Computed values

[r2SCAN] Fe2CoNi [R3m, no. 160]: DOS within ~0.2 eV of EF = 0.906 states/eV per atom, ⟨vF⟩ = 2.851 10⁵ m/s, electron spin polarization in an energy window around EF = -71.29 %, largest on-site spin moment = 2.818 μB
[r2SCAN] Fe2CoPd2Ni [Amm2, no. 38], +3% axial strain in the [010] direction: DOS within ~0.2 eV of EF = 0.690 states/eV per atom, electron spin polarization in an energy window around EF = -59.45 %, largest on-site spin moment = 3.236 μB
[LDA (VWN)] 4H-Ag [P63/mmc], started as P63/mmc: DOS within ~0.2 eV of EF = 0.274 states/eV per atom
[r2SCAN] beta-AgMgSb [P4/nmm, no. 129]: DOS within ~0.2 eV of EF = 0.267 states/eV per atom
[PBE] TaMo [Cmmm, no. 65], at the lattice parameters of WMo: DOS within ~0.2 eV of EF = 0.645 states/eV per atom, ⟨vF⟩ = 7.175 10⁵ m/s
[PBEsol] TeN2 [P6_3/mmc, no. 194], at the lattice parameters of WN2: DOS within ~0.2 eV of EF = 0.285 states/eV per atom
[r2SCAN] K2AgF4 (potassium tetrafluoroargentate(II)) [I4/mmm, no. 139], under biaxial strain of -1.5% in the (110) plane: DOS within ~0.2 eV of EF = 0.381 states/eV per atom, energy difference ΔE with respect to the unstrained lattice = 1.593 meV atom⁻¹, mean biaxial stress (tension positive) = -0.757 GPa
[PBEsol] CaAgO2 [Cmme, no. 67], +2.4% uniaxial deformation along [001], cell otherwise fixed: DOS within ~0.2 eV of EF = 0.181 states/eV per atom, energy difference ΔE with respect to the unstrained lattice = 2.935 meV atom⁻¹, tension-positive uniaxial stress = 3.357 GPa
[PBEsol] TiN (titanium nitride) [P-6m2, no. 187]: DOS within ~0.2 eV of EF = 0.682 states/eV per atom, ⟨vF⟩ = 2.758 10⁵ m/s, electron spin polarization in an energy window around EF = 28.63 %, VRH shear modulus G = 168.4 GPa, isotropic Young's modulus in the Voigt–Reuss–Hill (VRH) scheme = 419.2 GPa, largest on-site spin moment = 0.343 μB [lab value: TiN (Fm-3m): shear modulus 176.2 GPa, Young's modulus 450 GPa (298 K)]
[PW91] beta1-trinickel silicide (remark: doubtful): DOS within ~0.2 eV of EF = 0.473 states/eV per atom
[PBE] Hf2SnSe6 [Immm]: DOS within ~0.2 eV of EF = 0.429 states/eV per atom
[PBE] ZrCoH3 (zirconium cobalt hydride) [Cmcm, no. 63]: DOS within ~0.2 eV of EF = 0.378 states/eV per atom, electron spin polarization in an energy window around EF = 4.54 %, largest on-site spin moment = 0.617 μB
[PBE] WRu2Co3 [P3m1, no. 156]: DOS within ~0.2 eV of EF = 1.113 states/eV per atom, electron spin polarization in an energy window around EF = -4.01 %, largest on-site spin moment = 1.356 μB
[PBE] FeAu2Ni [P4/mmm], on the lattice of FePt2Ni: DOS within ~0.2 eV of EF = 1.334 states/eV per atom, ⟨vF⟩ = 1.990 10⁵ m/s, electron spin polarization in an energy window around EF = -78.85 %, largest on-site spin moment = 3.005 μB
[PBEsol] VTa2NbC4 [Pmm2, no. 25], -1.5% axial strain in the [100] direction (remark: doubtful: the average over energy may be far from the value at the Fermi level itself, and can even change the other way): DOS within ~0.2 eV of EF = 0.401 states/eV per atom
[LAK] FeCoPdNi [Pmmm, no. 47]: DOS within ~0.2 eV of EF = 0.388 states/eV per atom, ⟨vF⟩ = 5.799 10⁵ m/s, electron spin polarization in an energy window around EF = -33.60 %, largest on-site spin moment = 3.190 μB
[LDA] anti-CdI2-type dititanium oxide: DOS within ~0.2 eV of EF = 0.363 states/eV per atom, ⟨vF⟩ = 3.541 10⁵ m/s
[r2SCAN] Pd6GeSi2 [P-6]: DOS within ~0.2 eV of EF = 0.222 states/eV per atom
[rev-vdW-DF2] NiFe [P-6m2, no. 187]: DOS within ~0.2 eV of EF = 0.962 states/eV per atom, ⟨vF⟩ = 3.105 10⁵ m/s, electron spin polarization in an energy window around EF = -46.10 %, largest on-site spin moment = 2.368 μB [lab value: NiFe (alloy, Fm-3m): ordered moment 2.6 μB (for Fe, neutron diffuse scattering)]
[LDA] MoCSi [I4mm, no. 107], +3% biaxial strain parallel to (001), zero out-of-plane strain: DOS within ~0.2 eV of EF = 0.724 states/eV per atom, ⟨vF⟩ = 4.195 10⁵ m/s
[SCAN] Ti3Sn [Pm-3m, no. 221]: DOS within ~0.2 eV of EF = 1.202 states/eV per atom, ⟨vF⟩ = 1.939 10⁵ m/s
[revPBE] face-centered cubic zinc: DOS within ~0.2 eV of EF = 0.342 states/eV per atom
[PBEsol] V3Mn3Ga2N2 [P-4m2]: DOS within ~0.2 eV of EF = 0.854 states/eV per atom, electron spin polarization in an energy window around EF = -3.84 %, largest on-site spin moment = 2.112 μB
[PBEsol] MoNi [P4/mmm, no. 123], under biaxial strain of -0.8% in the (001) plane: DOS within ~0.2 eV of EF = 1.051 states/eV per atom, ⟨vF⟩ = 4.024 10⁵ m/s, energy difference ΔE with respect to the unstrained lattice = 1.773 meV atom⁻¹, mean biaxial stress (tension positive) = -2.123 GPa